Simulation summary

Calculations on a neutral Sb vacancy (next to 1 Al and 3 Ga) in Ga4AlAs2Sb3 (R3m) (30-atom cell) with PBEsol yield an average outward relaxation of the first-neighbor shell around the defect of -0.412 Å and a maximum atomic displacement in the host lattice of 0.717 Å.
Calculations on In substituting for Mg in MgMnO3 (R-3) (1 in 8) with PBEsol yield a lattice parameter along the a axis of 4.959 Å, a lattice constant c of 13.74 Å, a mean dopant–neighbour distance over the 6 closest atoms of 2.164 Å and a relative change in volume per atom of 1.858 %.
With rev-vdW-DF2, we obtain for Sn2SeTe (C2/m) a mean spacing of neighbouring layers of 6.068 Å.
Calculations on a Sn dopant on an As site (Sn(As)) in BaCu2As2 (I4/mmm) (1 in every 10 substituted) with SevenNet-l3i5 (machine-learned potential) yield an energy of substitution of 0.34 eV.
With EAM (force field), we obtain for a (010)-oriented W2Ag surface (Fmmm) (film thickness 6.6 Å) a surface energy of 1.86 J/m².
With r2SCAN, we obtain for a neutral N vacancy (V(N)) in In2NP (P3m1) (36-atom supercell) a D(E) averaged from about 0.4 eV below to about 0.4 eV above EF of 0.150 states/eV per atom.
With r2SCAN, we obtain for a (11-20)-oriented Be3ZnS2Te2 surface (R3m) (film thickness 7.7 Å) a surface energy of 0.35 J/m².
Calculations on MgBe3O4 (Cm) with PBEsol+D3(BJ) yield a CBM effective mass of 0.46 mₑ.
Calculations on neutral antisite Cu on the Zn sublattice (Cu(Zn)) (11-fold site) in Cu5Zn8 (I-43m) (supercell size: 26 atoms, chemical potential limit: Zn-rich) with PBEsol (remark: doubtful: it includes the strain energy of another functional's geometry) yield an E_f of 0.58 eV.
With SevenNet-0 (machine-learned potential), we obtain for In4BP5 (Cm) a volume per atom of 22.6 A^3/atom.
Calculations on a 2D sheet of AlGaTeSe with r2SCAN (remark: doubtful) yield an electron affinity χ of 3.61 eV.
With PBE, we obtain for Ga substituting for Si (next to 4 Pt, 3 Ti and 2 Zr) in ZrTiPt2Si2 (Pmn21) (1 in 8) (remark: doubtful: it includes the strain energy of another functional's geometry) an energy of substitution of 0.79 eV.
Calculations on ordered ZnS0.5Se0.5 (Pmc21) with PBE+D3(BJ) (remark: doubtful: it includes the strain energy of another functional's geometry) yield a ΔEf of -0.78 eV/atom.
Calculations on a Cd dopant on an Ag site (Cd(Ag)) in LiAgF2 (P3m1) (1 in every 9 substituted) with PBE yield a lattice parameter along the a axis of 3.164 Å, a lattice constant c of 6.268 Å, a mean dopant–neighbour distance over the 4 closest atoms of 2.235 Å and a relative change in volume per atom of 1.274 %.
Calculations on a (11-20)-oriented KMo2AgC2 surface (P-6m2) (film thickness 4.7 Å) with PBEsol yield an average nearest-neighbour interatomic distance of 2.229 Å, a film thickness (nucleus to nucleus) of 4.421 Å and a shortest interatomic distance d_min of 1.919 Å.
With PBE, we obtain for K2Te (Fm-3m) a volume per atom of 46.0 A^3/atom. In experiments on it, the volume is 46.50 Å³/atom (diffraction).
With PBE+D3(BJ), we obtain for an As dopant on a Se site (As(Se)) (site 2 of 3) in Mo2V2S5Se3 (P3m1) (11.1% As doping) a D(E) averaged from about 0.4 eV below to about 0.4 eV above EF of 0.392 states/eV per atom, a spin polarization near the Fermi level of -18.87 %, a cell spin magnetic moment of 4.978 μ_B and a largest atomic spin magnetic moment of 0.766 μ_B.
Calculations on a Ge dopant on a Ga site (Ge(Ga)) (site 2 of 2) in ZnGa2Se4 (I-4) (10% Ge-doped, under +3% (001) epitaxial strain) with HSE06 yield a theoretical largest eigenvalue gap in the neighborhood of the Fermi level of 1.165 eV, a theoretical energy separation between the highest filled and lowest empty states of 0.296 eV, a cell spin magnetic moment of 1 μ_B and a largest atomic spin magnetic moment of 0.118 μ_B. Measurements on undoped ZnGa2Se4 (defect chalcopyrite, I-4) find a band gap of 2.2 eV (298 K, approximate).
Calculations on CoWMo2Si8 (Immm) with MACE-MPA-0 (machine-learned potential) yield a K0 of 226 GPa.
With PET-MAD-S 1.6 (machine-learned potential), we obtain for Al4AsP2Sb (Amm2) a volume per atom of 23.2 A^3/atom.
With LDA, we obtain for In3Ga3Sb5As (Cm) a volume per atom of 29.7 A^3/atom.
With MACE-MPA-0 (machine-learned potential), we obtain for a neutral Si vacancy (V(Si)) (site 1 of 3) in ordered Ge0.75Si0.25 (Cm) (supercell size: 36 atoms, chemical potential limit: Ge-rich) an E_f of 2.07 eV.
Calculations on Li2TaNbO6 (R3) with PBEsol (remark: doubtful) yield a CBM effective mass of 3.42 mₑ.
With PBEsol+D3, we obtain for an As dopant on a Sb site (As(Sb)) (next to 1 Al and 3 Ga) in Ga2AlPSb2 (P3m1) (1 in every 8 substituted) a D(E) averaged from about 0.4 eV below to about 0.4 eV above EF of 0.054 states/eV per atom.
Calculations on Ga4Al2P3Sb2As (Cm) with PBEsol (remark: doubtful: it includes the strain energy of another functional's geometry) yield an energy of mixing ΔE_mix (reference states: Ga4Al2P3As3 and Ga4Al2P3Sb3, both in space group Cm) of 1.102 meV/atom.
Calculations on InGa4AlP6 (P1) with PBE yield a theoretical largest eigenvalue gap in the neighborhood of the Fermi level of 1.330 eV and a theoretical energy separation between the highest filled and lowest empty states of 1.330 eV.
Calculations on a (11-20)-oriented ordered MnS0.5Te0.5 surface (R3m) (film thickness 8.3 Å) with PBEsol (remark: doubtful) yield a work function of 4.68 eV.
With PBE+D3(BJ), we obtain for a 2D sheet of vulcanite (CuTe) (N = 2 layers) a cleavage energy Ecl of 0.67 J/m².
With PBE, we obtain for a neutral B vacancy (site 2 of 2) in MgScB4 (Pmmm) (24-atom cell, from the pure elements) (remark: doubtful: it includes the strain energy of another functional's geometry) an E_f of 2.60 eV.
With PBE, we obtain for ZrSn2 (Fddd) a volume per atom of 23.0 A^3/atom.
Calculations on a (100)-oriented Mg2SnSiN4 surface (I-4) (film thickness 7.1 Å) with SevenNet-0 (machine-learned potential) yield a surface energy of 2.50 J/m².
Calculations on a neutral H interstitial in Al2Ni (P-3m1) (27-atom cell, Ni-rich) with MACE-MPA-0 (machine-learned potential) yield an E_f of 0.35 eV.